formula & space group & case & theory & calculated band gap [eV] & observed \\
\hline
LiOH (lithium hydroxide) & #129 & - & HSE06@PBE & 6.1 & - \\
Sn5SSe2Te2 & Imm2 & +2% biaxial strain in the (100) plane & PBEsol & 0.0 & - \\
ordered Ga0.5Al0.5As & #115 & on the lattice of GaAlP2 & PBE & 1.3 & - \\
molybdenum trioxide-II & - & - & rev-vdW-DF2 & 1.8 & MoO3 (Pnma): band gap = 2.9 eV (direct) \\
PbMgSeTe & #156 & at 4.5 GPa & LDA & 0.4 & - \\
Cs3LuBr6 & #225 & at 0.5 GPa & PBEsol & 4.1 & - \\
ordered AlSe0.5S0.5 & #156 & +3% biaxial strain in the (0001) plane & PBE+D3(BJ) & 1.0 & - \\
TiMo2NbS8 & P3m1 & +1% biaxial strain in the (0001) plane & LDA & 0.0 & - \\
GaAlN2 & C2/m & - & PBEsol & 1.7 & - \\
ordered Mg0.5Cd0.5Te & #122 & - & r2SCAN+rVV10 & 2.1 & - \\
Ti4CoAl7 & #44 & - & LDA & 0.0 & - \\
GaAlNP & P3m1 & - & HSE03 & 0.0 & - \\
TiIrCo2Si4 & #6 & at 16 GPa & SCAN & 0.0 & - \\
Mg2H2GeO5 & Imm2 & +3% shear strain between [010] and [001] & PBE0@PBE & 6.3 & - \\
Ga8P7As & Cm & - & r2SCAN & 1.8 & - \\
PbSe (lead selenide) & - & two-dimensional crystal & PBEsol & 1.1 & - \\
ordered Al1.5Ga0.5O3 & #146 & - & RPBE & 4.6 & Al1.5Ga0.5O3 (alloy, R-3c): band gap = 7.88 eV (film, XPS energy-loss onset) \\
InAl2N3 & #71 & - & GW (G0W0@PBE) & 3.6 & - \\
MgZn2HgSe4 & Pmm2 & +1% biaxial strain in the (001) plane, other dimensions held & PBE & 0.6 & - \\
Al4TiC4 & #164 & on the lattice of Al4ZrC4 & PBEsol & 0.0 & - \\
MgCdZnO3 & #36 & - & rSCAN & 1.5 & - \\
Sc2H3P3O9 & P63/m & -0.75% biaxial strain in the (0001) plane & HSE06 & 6.7 & - \\
hexagonal zinc telluride & #186 & - & HSE06@PBE & 1.9 & ZnTe (P63mc): band gap = 2.3 eV (nanostructure, micro-photoluminescence of single nanowires at room temperature) \\
smithsonite (zinc carbonate) & #167 & +0.5% uniaxial strain along [1-100] & PBEsol & 3.6 & - \\